First-principles data

antiperovskite Co3InN, in the Co3PdN lattice by HSE -> net magnetic moment 0.6 μB/atom
tetragonal Ag2InBS4 (space group I-4) by GGA-PBEsol -> volume 20 Å³/atom
monoclinic CaPb2Br5Cl (space group Cm) by r²SCAN+rVV10 -> mean electron effective mass 0.57 m_e
monoclinic In2Si2O7 (indium pyrosilicate) (space group C2/m), uniaxially strained by -2% along [001] by HSE (remark: without LO-TO splitting) -> highest zone-center phonon frequency 1165 cm-1; vs expt.: unstrained In2Si2O7 (C2/m): highest zone-centre phonon = 1175 cm⁻¹ (infrared spectroscopy)
tetragonal Mg2YCo2 (space group I4/mmm) by r²SCAN -> volume 19 Å³/atom
trigonal MgCdZn4S6 (space group P3m1) by r²SCAN -> hole mass (harmonic mean over directions) 0.641 m_e
rhombohedral MgCdZn2Te4 (space group R3m) by r²SCAN-L -> mean electron effective mass 0.12 m_e
orthorhombic Mg5TiSn2 (space group C222) by r²SCAN -> density of states within about 0.2 eV of the Fermi level 0.477 states/eV per atom, spin polarisation near the Fermi level 1.82 %, largest spin moment on one atom 1.434 μB
ZrCrN (space group P4/nmm) by HISS -> lowest optical phonon at the zone centre (negative if imaginary) 102.1 cm⁻¹
orthorhombic Sc3Ru2Pt (space group Cmmm) by GGA-PBEsol -> longitudinal speed of sound in a polycrystal 5.290 km/s, transverse speed of sound in a polycrystal 2.791 km/s, elastic Debye temperature 367.0 K
W5Ti3 (space group Pm) by r²SCAN -> density 13.63 g/cm³, mean distance to the nearest neighbour 2.581 Å, lattice constant a 5.045 Å, lattice constant b 5.089 Å, lattice constant c 5.045 Å, β of the conventional cell 90.02 °
tetragonal NaPVO4 (space group I-4) by r²SCAN (remark: without LO-TO splitting) -> highest zone-center phonon frequency 1002 cm-1
tetragonal LaAu2Si2 (space group I4/mmm) by GGA-PBEsol -> volume 20 Å³/atom; vs expt.: volume = 19.15 Å³/atom (diffraction)
cubic TiNbMoCo (space group F-43m) by r²SCAN -> lowest optical phonon at the zone centre (negative if imaginary) 200.3 cm⁻¹
orthorhombic NbMoSi2 (space group Imm2), in the NbMoAs2 lattice by GGA-PBEsol -> electron-phonon coupling constant λ 0.503, electrons' mean free path at 300 K 4.212 nm
BaPdZn2Si (space group I4mm), +1.5% shear strain between [110] and [001] by r²SCAN -> mean distance to the nearest neighbour 2.688 Å, shortest distance from Zn to its first shell of neighbours 2.551 Å, longest distance from Zn to its first shell of neighbours 2.673 Å
monoclinic GaAl3As3Sb (space group Cm), (100)-plane biaxial strain: -0.5% by HSE -> calculated band gap 1.5 eV
trigonal NiAl2 (space group P-3m1) by r²SCAN -> calculated band gap 0.0 eV
orthorhombic ZnSiSO2 (space group Pmc21), external pressure of 4 GPa by GGA-PBEsol -> calculated band gap 1.8 eV
PtNiS4 (space group P2/m) by vdW-DF-C09 (remark: doubtful: it relaxed to a cell whose proportions differ from the given one's by over 8%) -> lowest optical phonon at the zone centre (negative if imaginary) 143.4 cm⁻¹
rhombohedral Ti2GeN (space group R-3m) by GGA-PBEsol -> volume 13 Å³/atom
orthorhombic Ca2RhCuGa (space group Imm2), external pressure of 1 GPa by r²SCAN -> lowest optical phonon at the zone centre (negative if imaginary) 104.6 cm⁻¹
monoclinic CsH2N (space group Cm) by r²SCAN -> volume 19 Å³/atom
SrPtAs2O8 (space group C2/m) by LDA (remark: doubtful) -> hole mass (harmonic mean over directions) 2.551 m_e